Calculated properties

At the PW91 level, B20 MnSi shows a magnetization M of 0.47 μ_B/atom. When it is measured, the saturation moment per atom is 0.2 μB (B20, spontaneous moment per Mn; helimagnetic in zero field). At the PET-MAD-S 1.6 (machine-learned potential) level, In₂N₄ScY in #47 (+3% uniaxial deformation along [001], cell otherwise fixed) shows a strain energy of 12.48 meV/atom and a uniaxial normal stress (compression negative) of 10.00 GPa. At the DFT-PBE level, AsBaCa₂P in #99 shows an electron effective mass of 0.31 m0. According to DFT-PBE, C40 NbSi2 in P6422 has a bulk modulus K of 175 GPa. Experimentally, NbSi2 (P6422) has a bulk modulus of 191.5 GPa (single crystal, resonant ultrasound spectroscopy). At the DFT (LDA) level, HfTiGe2Si2 in F222 shows a theoretical band gap of 0.00 eV. According to MACE-MPA-0 (machine-learned potential), HgTi₃ in #221 has an atomic volume of 17.5 Å³ per atom. When HgTi3 (Pm-3m) is measured, the volume is 18.07 Å³/atom (diffraction). At the DFT-PBEsol level, Co₇NiSi₈ in #146 shows a formation enthalpy of -0.72 eV per atom. According to DFT-PBEsol, ordered Sn₀.₂₅Ge₀.₂₅Si₀.₅O₂ in #44 has an atomic volume of 9.3 Å³ per atom. At the MACE-MPA-0 (machine-learned potential) level, SrCaTi2O6 in Fm-3m shows a bulk modulus K of 178 GPa. According to PBE+D3(BJ), HfSSe in #164 (-4.5% (0001) biaxial strain) has an εzz (z normal to the (0001) plane) of 1.655 %. At the r2SCAN+rVV10 level, In3Ga3WO12 in R3 shows an atomic volume of 11.2 Å³ per atom. At the DFT-PBEsol level, Co₃PtSi₄ in #146 (remark: doubtful: it includes the strain energy of another functional's geometry) shows a formation enthalpy of -0.59 eV per atom. At the DFT-PBEsol level, ordered Al₀.₆₂₅In₀.₃₇₅P₀.₂₅As₀.₂₅Sb₀.₅ in #8 (+1.6% biaxial (010) strain at constant perpendicular cell length) shows an average nearest-neighbor distance of 2.544 Å, a minimum distance from In to its nearest neighbors of 2.578 Å and a maximum distance from In to its first-shell neighbors of 2.793 Å. At the DFT-PBE level, CoNiSn₂ in #58 shows a density of 8.480 g/cm^3, an average nearest-neighbor distance of 2.594 Å, an a of 5.167 Å, a lattice parameter b of 6.879 Å, a lattice parameter c of 3.912 Å and a ⟨d⟩ from the Sn site to its 8 NNs of 2.819 Å. According to MACE-MPA-0 (machine-learned potential), CoNiSi₄ in #166 (+4.5% uniaxial strain parallel to [0001]) has an atomic volume of 13.4 Å³ per atom. According to rev-vdW-DF2, AsB₂N in #12 has a formation enthalpy of -0.12 eV per atom. According to PET-OMAD-S (machine-learned potential), AlB2 in P6/mmm has an atomic volume of 8.5 Å³ per atom. At the PBE+U level, GdNb₃O₉ in #12 shows an atomic volume of 12.2 Å³ per atom. At the DFT-r2SCAN level, LaYAl2O6 in R32 shows a theoretical lowest direct band-gap energy E_dir of 5.289 eV. According to DFT-PBEsol, B₂CdHfO₆ in #148 (+2.4% biaxial (0001) strain at constant perpendicular cell length) has a theoretical lowest direct band-gap energy E_dir of 3.965 eV. According to mBJ, ordered In₀.₂₅Ga₀.₅Al₀.₂₅Sb in #160 (-3% (0001) biaxial strain) has a theoretical band gap of 0.63 eV. At the DFT-PBE level, Sr2CoWS6 in Fm-3m (at 8 GPa) shows a magnetization M of 0.09 μ_B/atom. According to DFT-PBEsol, InPbS₂ in #123 has an atomic volume of 23.9 Å³ per atom. According to GW (G0W0@PBE), quartz (O₂Si) in #154 (+3% uniaxial strain parallel to [11̄00]) has a theoretical band gap of 8.63 eV. Experiment gives unstrained O2Si (quartz, P3121) a band gap of 9.0 eV (approximate).